Computed values

## NaLi2AsO4 (space group Pmn21)
DD-r2SCANH with spin-orbit coupling results
calculated band gap: 8.6 eV

## orthorhombic K2PbO3 (space group #36)
HSE06+D3 results
mean atomic volume: 18 Å³/atom
experiment: K2PbO3 (P63/mcm): volume = 15.87 Å³/atom (diffraction)